Computed values

Mg14CdZnO16 in P4/mmm | DFT-r2SCAN | mean atomic volume: 9.6 Å3/atom
α-BiB3O6 in C2 | DFT-HSE06 | mean atomic volume: 11.9 Å3/atom [expt.: volume = 11.13 Å³/atom (diffraction)]
CdPtLa in Cmcm | DFT-r2SCAN | mean atomic volume: 24.6 Å3/atom
ZnBa₂Si₂O₇ in C2/c | r²SCAN+U | mean atomic volume: 14.9 Å3/atom [expt.: volume = 14.81 Å³/atom (293 K, diffraction)]
Bi3O2S3 in I4/mmm | DFT-r2SCAN | mean atomic volume: 20.9 Å3/atom [expt.: volume = 20.31 Å³/atom (diffraction)]
HfNb2C in Cmmm | DFT-r2SCAN | mean atomic volume: 16.1 Å3/atom
TeSeCl in C2/m | r²SCAN+rVV10 | mean atomic volume: 28.7 Å3/atom
Tc₂N in P6₃/mmc | r²SCAN+rVV10 | mean atomic volume: 11.1 Å3/atom
KNiPO4 in Pna21 | r²SCAN+U | mean atomic volume: 14.0 Å3/atom [expt.: volume = 14.12 Å³/atom (diffraction)]
AuRbS₃ in C2/c | r²SCANh | mean atomic volume: 28.6 Å3/atom
Ir2InGa2 in P4/nmm | DFT-r2SCAN | mean atomic volume: 17.1 Å3/atom
Tl₄Na₈K in I4/mmm | DFT-r2SCAN | mean atomic volume: 32.2 Å3/atom
GaMg₂SbO₆ in R3 | HSEsol | mean atomic volume: 10.3 Å3/atom
Au₇Pd₃Li₂ in Fmmm | r²SCAN+rVV10 | mean atomic volume: 15.9 Å3/atom
Cr₄GaAgS₈ in F4̄3m | DFT-r2SCAN | mean atomic volume: 18.4 Å3/atom
Sr2Pb2CuFeO6 in Pnc2 | r²SCAN+U | mean atomic volume: 15.5 Å3/atom [expt.: volume = 15.34 Å³/atom (diffraction)]
CsO₃ in P2₁/c | DFT-HSE06 | mean atomic volume: 21.8 Å3/atom
Mn₃B₂O₆ in Pnnm | r²SCAN+U | mean atomic volume: 10.5 Å3/atom [expt.: volume = 10.35 Å³/atom (diffraction)]
NaBC in P6₃/mmc | DFT-r2SCAN | mean atomic volume: 9.4 Å3/atom
wurtzite ZnS | HSEsol | mean atomic volume: 19.3 Å3/atom [expt.: volume = 19.81 Å³/atom (diffraction)]
NiLiO₂ in C2/m | r²SCAN+U | mean atomic volume: 8.3 Å3/atom
orthorhombic VCaO₃ | r²SCAN+U | mean atomic volume: 10.8 Å3/atom
CdPt₂Mg₄ in R3̄m | DFT-r2SCAN | mean atomic volume: 18.4 Å3/atom
Fe₃MnMg₂ in P6₃/mmc | DFT-r2SCAN | mean atomic volume: 14.8 Å3/atom
Ca2Cu3AlGe4 in P-4m2 | DFT-r2SCAN | mean atomic volume: 17.6 Å3/atom
CaMg3SiN4 in I41/a | r²SCANh | mean atomic volume: 12.0 Å3/atom [expt.: volume = 12.18 Å³/atom (293 K, diffraction)]
Hf2Si in I4/mcm | DFT-r2SCAN | mean atomic volume: 18.5 Å3/atom
NaGaO2 in Pna21 | r²SCAN+rVV10 | mean atomic volume: 12.9 Å3/atom [expt.: volume = 13.12 Å³/atom (diffraction)]
Zn₃Rh₄As in P4/mmm | DFT-r2SCAN | mean atomic volume: 13.4 Å3/atom
orthorhombic NiGe | DFT-PBEsol | mean atomic volume: 13.1 Å3/atom [expt.: volume = 13.40 Å³/atom (diffraction)]
V₂MgO₅ in Cmcm | PBE0 | mean atomic volume: 12.6 Å3/atom
V₅Cs₂O₁₃ in I4mm | DFT-r2SCAN | mean atomic volume: 17.9 Å3/atom